1. HfSnO4 in Cmmm: DFT-PBE volume 13 Å³/atom
2. β-Ni2As2O7 in C2/m: PBE+U volume 12 Å³/atom; vs expt.: Ni2As2O7 (P1): volume = 11.44 Å³/atom (295 K, diffraction)
3. AlZrHfN₃ in P3m1: RPBE volume 11 Å³/atom
4. MoW in Cmmm, biaxial ε_∥ = -1.5%, (001) plane: EAM (force field) volume 16 Å³/atom